ZnSe (space group P63mc) by LDA → volume 21.7 Å^3/atom [measured: ZnSe (F-43m): volume 22.76 Å³/atom (diffraction)]
ordered Sn0.25Ge0.25Si0.5O2 (space group Imm2), +0.5% strain applied along the [010] axis by r²SCAN → volume 9.3 Å^3/atom
In5Sn7 (space group I4mm) by PBE → volume 31.0 Å^3/atom
FeCoAl2As2 (space group R-3m), -1% (11-20) biaxial strain by PBE → volume 14.9 Å^3/atom
Si3Ge2 (space group R-3m) by rVV10 → volume 17.9 Å^3/atom
ordered Mg0.5Zn0.5O (space group R3m), under 0.5 GPa pressure by PBEsol → volume 11.8 Å^3/atom
ordered Ge0.5Si0.5O2 (space group Cm), Cm ordering, 25% unlike pairs by PBE → volume 19.0 Å^3/atom
KLaTi2O6 (space group P4/mmm) by PBEsol → volume 11.9 Å^3/atom